melonite (NiTe₂); PBE0; atomic volume: 23.0 A^3/atom [experimental value: volume = 22.94 Å³/atom (diffraction)]
α-Al₂SrO₄; vdW-DF-cx; atomic volume: 13.7 A^3/atom [experimental value: volume = 13.71 Å³/atom (diffraction)]
InBa₃S₄Cl (space group I4/mcm); rev-vdW-DF2; atomic volume: 27.8 A^3/atom [experimental value: volume = 27.93 Å³/atom (296 K, diffraction)]
zinc blende GaN; DFT-LDA; atomic volume: 11.1 A^3/atom [experimental value: GaN (P63mc): volume = 11.52 Å³/atom (diffraction)]